crystal, symmetry, case, observed, theory, remark, formation energy [eV per atom]
Fe2P2O7, P21/c, -, -, r2SCAN, -, -2.1
Ba2LuScAu2Te6, C2/m, -, -, LDA, doubtful: it includes the strain energy of another functional's geometry, -1.2
NbPtS2Se2, Pm, -, -, HSE06+D3(BJ), doubtful: it includes the strain energy of another functional's geometry, -0.6
Ta7Se12, C2/m, -, -, r2SCAN, doubtful: it includes the strain energy of another functional's geometry, -0.9
Co2BiO6, P-31m, -, -, HSE06, doubtful: it includes the strain energy of another functional's geometry, -0.8
CaZnSn, F-43m, -, -, r2SCAN, -, -0.5
SnBiSe, P3m1, -, -, LDA, doubtful: it includes the strain energy of another functional's geometry, -0.2
Hf4ZrSTe9, Cm, -, -, r2SCAN+D3(BJ), -, -1.1
BaPdTe, I41md, -, -, BEEF-vdW, doubtful: it includes the strain energy of another functional's geometry, -1.2
Bi2S2Se, R-3m, "freestanding sheet, 1 layer", -, MACE-MPA-0+D3(BJ) (machine-learned potential), -, -0.4
NbMo2N3, P6322, -, -, r2SCAN, -, -0.7
Sr5Ta4O15, P-3m1, -, -, PBEsol, -, -3.1
Hf2Ta2C3, R3m, -, -, PBEsol, -, -0.7
Ba3Ti2O6, I4/mmm, -, -, PBEsol, -, -2.9
CsLiMoO4, P63, -, -, LDA, doubtful: it includes the strain energy of another functional's geometry, -2.4
La2TaN3O, Immm, -, -, PBEsol, -, -1.9
Cu3AgGe2S6, P1, -, -, PET-OMAD-S (machine-learned potential), -, -0.3
VMoN2, P-6m2, -, -, PET-OMAD-S (machine-learned potential), -, -1.0
FeCo4Pt5, Pmmm, -, -, r2SCAN, doubtful: it includes the strain energy of another functional's geometry, -0.2
FePd3, I4/mmm, -, FePd3 (Pm-3m): formation enthalpy = -63.99 kJ/mol (high-temperature direct synthesis calorimetry), PET-OMat-S (machine-learned potential), -, -0.1
YWB4, Pbam, -, -, PBEsol, -, -0.6
Ba4N2HBr, R-3m, -, -, r2SCAN, -, -1.1
Ba3SrMg2Si4O14, Cm, -, -, PBEsol, -, -3.1
Zr2I5Br, Amm2, -, -, r2SCAN, doubtful: it includes the strain energy of another functional's geometry, -1.4